{"compound": "Mg2Pd5P2", "space_group": "P4/mmm", "method": "LDA", "N(E) within ~0.2 eV of EF [states/eV per atom]": 0.219}
{"compound": "ScPbIO6", "space_group": "P312", "system": "using the GaPbIO6 cell parameters", "method": "GGA-PBEsol", "G_VRH [GPa]": 36.33, "VRH Young's modulus [GPa]": 98.95, "elastic stiffness coefficient c11 [GPa]": 209.0, "elastic stiffness coefficient c12 [GPa]": 138.8, "elastic stiffness coefficient c13 [GPa]": 80.89}
{"compound": "Ba2PdNiSb2", "space_group": "P-6m2", "method": "HSE", "remark": "doubtful: the cells may be in different spin or electronic states, so their differences needn't come from the stated change", "total magnetic moment per atom [Bohr magnetons per atom]": 0.1}
{"compound": "KCO2H", "space_group": "Cmcm", "method": "LDA", "remark": "doubtful: it includes the strain energy of another functional's geometry", "enthalpy of formation [eV/atom]": -1.5, "experiment": "formation enthalpy = -679.7 kJ/mol (298.15 K, critically evaluated thermochemical data)"}
{"compound": "Sn2HfSSe5", "space_group": "P3m1", "method": "rev-vdW-DF2", "enthalpy of formation [eV/atom]": -0.7}
{"compound": "NaAgBaCrV2O8", "space_group": "P3m1", "method": "PET-OMat-S (machine-learned potential)", "frequency of the lowest Γ-point optical mode (negative values denote imaginary frequencies) [cm-1]": -112.3}
{"compound": "CeIrCoSi2", "space_group": "I-4m2", "method": "MACE-MPA-0 (machine-learned potential)", "G_VRH [GPa]": 76.19, "VRH Young's modulus [GPa]": 194.2, "elastic stiffness coefficient c11 [GPa]": 226.1, "elastic stiffness coefficient c12 [GPa]": 91.67, "elastic stiffness coefficient c13 [GPa]": 104.3, "elastic stiffness coefficient c33 [GPa]": 240.8}
{"compound": "TaSnS3Se", "space_group": "Pm", "method": "rev-vdW-DF2", "volume [Å^3/atom]": 23}
{"compound": "Zr5In3", "space_group": "Cmmm", "method": "r²SCAN+SOC", "N(E) within ~0.2 eV of EF [states/eV per atom]": 0.847}
{"compound": "Hf2ZrNi4Sb4", "space_group": "I-42m", "method": "MACE-MPA-0 (machine-learned potential)", "remark": "without LO-TO splitting", "top zone-centre optical mode [cm-1]": 236}
{"compound": "Ba2Cd2As2O", "space_group": "I4/mmm", "method": "MACE-MPA-0 (machine-learned potential)", "remark": "without LO-TO splitting", "top zone-centre optical mode [cm-1]": 325}
{"compound": "Sr2RuCuZn6", "space_group": "C2/m", "method": "HSE12s", "N(E) within ~0.2 eV of EF [states/eV per atom]": 0.344}
{"compound": "NiPd2CuSn4", "space_group": "C2/m", "system": "-2.4% strain applied along the [001] axis", "method": "r²SCAN", "maximum distance from Pd to its first-shell neighbors [Å]": 2.741, "mean ε_trans [%]": 0.980}
{"compound": "KSbF6", "space_group": "R-3", "method": "SevenNet-l3i5 (machine-learned potential)", "volume [Å^3/atom]": 17}
{"compound": "LaLuN2", "space_group": "P4/mmm", "method": "PET-OMat-S (machine-learned potential)", "B0 [GPa]": 138}
{"compound": "C18H8N4O2", "space_group": "C2/m", "system": "at 1.5 GPa", "method": "r²SCAN", "remark": "doubtful", "conduction-band effective mass [mₑ]": 1.31}
{"compound": "Si2Ge3", "space_group": "R3m", "system": "at 3 GPa", "method": "HSE", "theoretical electronic band gap [eV]": 1.0, "experiment": "Si0.4Ge0.6 (alloy, amorphous): optical gap = 1.53 eV (film, hydrogenated (about 10 at.% H), E04 gap (absorption 10^4 cm-1), photothermal deflection spectroscopy)"}
{"compound": "Rb2HgF6", "space_group": "Fm-3m", "method": "r²SCAN", "mass density [g/cm³]": 5.049, "average nearest-neighbor distance ⟨dNN⟩ [Å]": 2.305, "cell length a [Å]": 8.612, "mean Rb-site bond distance (CN = 12) [Å]": 3.045}
{"compound": "SiTe", "space_group": "Cmc21", "system": "+0.75% strain applied along the [001] axis", "method": "r²SCAN+rVV10", "mean ε_trans [%]": -0.084}
{"compound": "2H beta-GaSe", "method": "r²SCAN+D3(BJ)", "volume [Å^3/atom]": 24, "experiment": "volume = 24.13 Å³/atom (diffraction)"}
{"compound": "Cs2LuInI6", "space_group": "P4/mmm", "system": "P4/mmm order with 67% unlike pairs", "method": "r²SCAN", "volume [Å^3/atom]": 50}
{"compound": "TaV2Mo3", "space_group": "I4/mmm", "method": "r²SCAN+SOC", "N(E) within ~0.4 eV of EF [states/eV per atom]": 0.800}
{"compound": "AgFe2SbTe4", "space_group": "Aem2", "system": "-2.4% biaxial strain parallel to (001)", "method": "SevenNet-0 (machine-learned potential)", "volume [Å^3/atom]": 31}
{"compound": "Si", "space_group": "Cmcm", "method": "r²SCAN", "remark": "doubtful: it includes the strain energy of another functional's geometry", "total-energy difference E − E_Pm-3m [meV per atom]": 0.20}